Calculated properties

crystal, space group, case, method, mean atomic volume [Å^3/atom], experiment
trigonal TiMo3S2Te6, "P3m1, No. 156", -, r2SCAN+rVV10, 24.0, -
trigonal MgSb2O6, "P-31m, No. 162", -, vdW-DF3-opt1, 11.8, MgSb2O6 (P42/mnm): volume 10.97 Å³/atom (diffraction)
rhombohedral Tl3AsS3, "R3m, No. 160", (0001) in-plane biaxial strain of -0.8%, LDA, 24.1, unstrained Tl3AsS3 (R3m): volume 26.41 Å³/atom (diffraction)
WSe2, P-6m2, -, LDA, 21.7, WSe2 (P63/mmc): volume 20.15 Å³/atom (diffraction)
monoclinic ordered La4PtSeTe0.5S1.5, "C2/m, No. 12", (100) in-plane biaxial strain of -2.25%, HISS, 27.0, -
HfCu2Zn, P4/mmm, -, BEEF-vdW, 15.3, -
V2PdCu, P4/mmm, -, LDA, 12.5, -
C4H8N2O4, C2/m, -, LDA, 8.7, volume 9.35 Å³/atom (diffraction)
InGa5P2As4, Pm, +2.4% biaxial strain in the (001) plane, r²SCAN, 23.6, -
cubic V4N, "Pm-3m, No. 221", (110) in-plane biaxial strain of -0.5%, r2SCAN+rVV10, 11.9, -
CsIrF6, R-3m, +1.5% uniaxial strain along [0001], GGA-PBEsol, 18.5, -
orthorhombic FeAg3F7, "Cmmm, No. 65", -, r²SCAN, 14.0, -